compound, space group, system, method, remark, highest-frequency Γ mode without LO–TO splitting [cm⁻¹], lab value
YScIn2N4, I-4m2, -, PET-OMat-S (machine-learned potential), without LO-TO splitting, 507, -
AlIn2N3, P-3m1, "+4.5% shear, axes [0001] and [11-20]", DFT (PBEsol), without LO-TO splitting, 610, -
Heusler SnNi2Sc, Fm-3m, -, PET-OMAD-S (machine-learned potential), without LO-TO splitting, 247, -
nordenskiöldine (CaB2SnO6), -, -, PET-OMAD-S (machine-learned potential), without LO-TO splitting, 1212, -
AlB2-type MgB2, P6/mmm, -, DFT (r2SCAN), without LO-TO splitting, 710, -
rutile-type OsO2, -, -, DFT (PBE), without LO-TO splitting, 690, "highest zone-centre phonon = 727 cm⁻¹ (rutile, B2g, highest of Raman-active modes only, Raman scattering)"
Zr2TaC2N, P3m1, -, DFT (r2SCAN), without LO-TO splitting, 592, -
D022 Al3V, -, "uniaxial [110] strain of -2.4%, laterally clamped", DFT (PBE), without LO-TO splitting, 422, -
RhNiAg2, P4/mmm, -, DFT (PBEsol), without LO-TO splitting, 234, -
ZnSe, -, external pressure of 1 GPa, DFT (PBEsol), without LO-TO splitting, 217, "ZnSe (zinc blende, F-43m) at ambient pressure: highest zone-centre phonon = 205 cm⁻¹ (powder, 300 K, Raman scattering)"
HfSiC2, P3m1, -, DFT-LDA, without LO-TO splitting, 794, -
AgLaSb2, P4/nmm, -, DFT (PBEsol), without LO-TO splitting, 160, "highest zone-centre phonon = 151 cm⁻¹ (single crystal, 295 K, Raman)"
inverse perovskite AlSc3C, -, -, PET-OMAD-S (machine-learned potential), without LO-TO splitting, 450, -
AlBP2, P-4m2, "-2.25% (110) biaxial strain, out-of-plane dimension fixed", PET-OMat-S (machine-learned potential), without LO-TO splitting, 694, -
hcp Cd, -, "+4.5% shear, axes [0001] and [11-20]", DFT (r2SCAN), without LO-TO splitting, 92, -
SnAuAg, I4/mmm, -, DFT (PBEsol), without LO-TO splitting, 149, -
antifluorite Mg2Ge, -, external pressure of 3 GPa, DFT (PBE), without LO-TO splitting, 268, -
nickeline (NiAs), -, external pressure of 10 GPa, DFT (PBEsol), without LO-TO splitting, 333, -
W2Ta, I4/mmm, -, DFT-LDA, without LO-TO splitting, 212, -
InB3P4, I-42m, -, DFT (PBEsol), without LO-TO splitting, 724, -
Y2C, R-3m, uniaxial strain ∥ [0001]: -3%, DFT (r2SCAN), without LO-TO splitting, 400, -
Co6MoNb, P-6m2, -, MACE-MPA-0 (machine-learned potential), without LO-TO splitting, 258, -
wurtzite BP, -, external pressure of 4 GPa, PET-OMAD-S (machine-learned potential), without LO-TO splitting, 807, "BP (zinc blende, F-43m) at ambient pressure: highest zone-centre phonon = 794 cm⁻¹ (300 K, Raman scattering)"
Cu2InSb, P-6m2, -, DFT (PBEsol), without LO-TO splitting, 234, -
IrRuSi2, P4/mmm, -, DFT (PBEsol), without LO-TO splitting, 420, -
BaAlGeH, P3m1, -, DFT (PBEsol), without LO-TO splitting, 1244, "highest zone-centre phonon = 1250 cm⁻¹ (powder, infrared and inelastic neutron scattering)"
CdZnTe2, P3m1, -, PET-OMAD-S (machine-learned potential), without LO-TO splitting, 176, -
InCl, Cmcm, -, DFT (PBEsol), without LO-TO splitting, 132, -
ZnO, -, (0001)-plane biaxial strain: -1.6%, DFT (PBEsol), without LO-TO splitting, 554, "ZnO (P63mc): highest zone-centre phonon = 552 cm⁻¹ (the silent B1 mode, at 10 K, by inelastic neutron scattering, on a single crystal)"
Zn2CaP2, P-3m1, uniaxial strain ∥ [0001]: -1%, DFT (PBEsol), without LO-TO splitting, 302, -
diamond (C), -, external pressure of 6 GPa, PET-OMAD-S (machine-learned potential), without LO-TO splitting, 1291, "C (diamond, Fd-3m) at ambient pressure: highest zone-centre phonon = 1332 cm⁻¹ (single crystal, T2g, Raman)"
Cu2Au, Fd-3m, -, PET-OMAD-S (machine-learned potential), without LO-TO splitting, 350, -